{"formula": "monoclinic indium metaphosphate", "sg": "No. 9", "case": "-0.5% (001) biaxial strain", "xc": "r2SCAN meta-GGA", "energy difference ΔE with respect to the unstrained lattice [meV/atom]": 0.424, "average in-plane normal stress (+ tensile, − compressive) [GPa]": -0.634}
{"formula": "rhombohedral ScGa2AlO6", "sg": "No. 146", "xc": "GGA-PBEsol", "electron effective mass [mₑ]": 0.36}
{"formula": "HfZrTiN3", "sg": "P3m1", "xc": "PBE+D3(BJ)", "computed band gap [eV]": 0.00}
{"formula": "tetragonal Fe3CoNi2", "sg": "No. 123", "case": "+1% (001) biaxial strain", "xc": "GGA-PBE", "magnetic moment [μB per atom]": 1.78}
{"formula": "orthorhombic PdAuSn8", "sg": "No. 21", "case": "+1.6% strain along the [010] axis, no transverse cell relaxation", "xc": "GGA-PBEsol", "remark": "doubtful", "near-Fermi-level density of states (DOS, window half-width ≈ 0.2 eV) [states/eV per atom]": 0.438, "energy difference ΔE with respect to the unstrained lattice [meV/atom]": 1.546}
{"formula": "Mo2SSe3", "sg": "P-3m1", "case": "+0.8% biaxial strain in the (0001) plane", "xc": "PET-OMat-S+D3(BJ) (machine-learned potential)", "cell volume per atom [Å³ per atom]": 19.4}
{"formula": "orthorhombic Pd5PtGe3", "sg": "No. 38", "case": "-1.5% (001) biaxial strain", "xc": "PET-OMAD-S (machine-learned potential)", "energy difference ΔE with respect to the unstrained lattice [meV/atom]": 2.807, "average in-plane normal stress (+ tensile, − compressive) [GPa]": -2.006}
{"formula": "alpha-Ga2O3", "sg": "R-3c", "xc": "DFT-LDA", "hole effective mass (harmonic mean over directions) [mₑ]": 1.348}
{"formula": "tetragonal Al2AsPO8", "sg": "No. 82", "case": "+2.4% (001) biaxial strain", "xc": "GGA-PBEsol", "strain along the (001) plane normal [%]": -1.345}
{"formula": "tetragonal W3VGeSi7", "sg": "No. 107", "xc": "PET-OMAD-S (machine-learned potential)", "softest optical mode frequency at q = 0 (negative if unstable) [cm-1]": 138.5}
{"formula": "trigonal GeSc4Te7", "sg": "No. 164", "xc": "rev-vdW-DF2", "hole effective mass (harmonic mean over directions) [mₑ]": 0.391}
{"formula": "trigonal Hf3Ta2Se8Te2", "sg": "No. 156", "case": "pressurized to 2 GPa", "xc": "MS2", "near-Fermi-level density of states (DOS, window half-width ≈ 0.4 eV) [states/eV per atom]": 0.363}
{"formula": "rhombohedral MoAg", "sg": "No. 166", "case": "in the MoCu lattice", "xc": "GGA-PBEsol", "C13 [GPa]": 231.9, "C33 [GPa]": 668.6, "C44 [GPa]": 130.0, "Poisson's ratio (Hill)": 0.392, "aggregate compressional wave velocity VP [km/s]": 6.346, "transverse wave speed cT in a polycrystalline solid [km/s]": 2.679}
{"formula": "rocksalt scandium nitride", "sg": "No. 225", "case": "-0.8% uniaxial deformation along [110]", "xc": "GGA-PBEsol", "cell volume per atom [Å³ per atom]": 11.1, "lab value": "unstrained ScN (Fm-3m): volume 10.94 Å³/atom (diffraction)"}
{"formula": "tetragonal LuBi2O4Cl", "sg": "No. 123", "xc": "r2SCAN meta-GGA", "cell volume per atom [Å³ per atom]": 16.5, "lab value": "volume 16.18 Å³/atom (diffraction)"}
{"formula": "aluminum bromide", "case": "freestanding sheet", "xc": "PET-OMat-S (machine-learned potential)", "remark": "without LO-TO splitting", "top zone-centre optical mode [cm-1]": 389}
{"formula": "cubic PtGeAs", "sg": "No. 216", "xc": "GGA-PBE", "formation enthalpy [eV per atom]": -0.25}
{"formula": "monoclinic MnZnS2", "sg": "No. 8", "xc": "GGA-PBEsol", "cell volume per atom [Å³ per atom]": 19.6}
{"formula": "orthorhombic Hf2TiWO8", "sg": "No. 47", "case": "+0.8% uniaxial deformation along [100]", "xc": "MACE-MPA-0 (machine-learned potential)", "cell volume per atom [Å³ per atom]": 12.3}
{"formula": "Cd2HgZnS4", "sg": "P3m1", "case": "P3m1 order with 40% unlike pairs", "xc": "PET-OMAD-S+D3(BJ) (machine-learned potential)", "energy relative to the P3m1 ordering with 20% unlike pairs [meV/atom]": 1.079}
{"formula": "3R-niobium disulfide", "sg": "No. 160", "xc": "PBE+D3(BJ)", "cell volume per atom [Å³ per atom]": 18.5}
{"formula": "monoclinic Hf2ZrTiO8", "sg": "No. 8", "case": "-1.5% uniaxial deformation along [001]", "xc": "GGA-PBEsol", "remark": "doubtful", "hole effective mass (harmonic mean over directions) [mₑ]": 3.362}
{"formula": "monoclinic Nb2TiVO8", "sg": "No. 8", "case": "(001) biaxial strain, ε∥ = -2.4%, ε⊥ = 0", "xc": "r2SCAN meta-GGA", "near-Fermi-level density of states (DOS, window half-width ≈ 0.4 eV) [states/eV per atom]": 0.206, "electron spin polarization in an energy window around EF [%]": 55.66, "largest local magnetic moment (spin contribution) [μ_B]": 1.282}
{"formula": "LiFe6Ga4", "sg": "R-3m", "case": "-4.5% biaxial strain in the (0001) plane, other dimensions held", "xc": "GGA-PBEsol", "mean nearest-neighbour distance [Å]": 2.370, "smallest first-neighbour distance of iron [Å]": 2.333, "maximum first-shell Fe–neighbour separation r_max [Å]": 2.683}
{"formula": "trigonal PbSi2", "sg": "No. 156", "xc": "r2SCAN meta-GGA", "crystal density [g cm⁻³]": 5.646, "mean nearest-neighbour distance [Å]": 2.517, "cell length a [Å]": 3.867, "lattice parameter c [Å]": 23.93, "mean Pb-site bond distance (CN = 4) [Å]": 3.163}
{"formula": "SnS2", "sg": "I-42d", "case": "-1.2% biaxial strain in the (001) plane", "xc": "SevenNet-0 (machine-learned potential)", "cell volume per atom [Å³ per atom]": 30.5}
{"formula": "orthorhombic KYCuO3", "sg": "No. 44", "xc": "GGA-PBE", "near-Fermi-level density of states (DOS, window half-width ≈ 0.2 eV) [states/eV per atom]": 0.167}
{"formula": "rhombohedral Ag3PO3", "sg": "No. 161", "xc": "mBJ", "computed direct gap Eg,dir [eV]": 2.562}
{"formula": "AlB2-type titanium diboride", "case": "[0001]–[1-100] shear strain: +3.38%", "xc": "r2SCAN meta-GGA", "near-Fermi-level density of states (DOS, window half-width ≈ 0.2 eV) [states/eV per atom]": 0.125, "energy difference ΔE with respect to the unstrained lattice [meV/atom]": 8.006, "tangential stress [GPa]": 8.903}
{"formula": "WMoSe4", "case": "freestanding sheet, +2.25% in-plane uniaxial strain perpendicular to the shortest lattice vector", "xc": "GFN1-xTB (tight binding)", "remark": "without LO-TO splitting", "top zone-centre optical mode [cm-1]": 305}
{"formula": "Hf2TiO6", "sg": "P-3m1", "case": "at 20 GPa", "xc": "GGA-PBEsol", "cell length a [Å]": 3.452, "lattice parameter c [Å]": 8.302, "crystal density [g cm⁻³]": 9.706, "mean nearest-neighbour distance [Å]": 2.062, "smallest first-neighbour distance of titanium [Å]": 1.978, "maximum first-shell Ti–neighbour separation r_max [Å]": 2.077}
{"formula": "trigonal CdHgZn2S4", "sg": "No. 156", "case": "+1% (0001) biaxial strain", "xc": "PET-MAD-S 1.6 (machine-learned potential)", "cell volume per atom [Å³ per atom]": 22.8}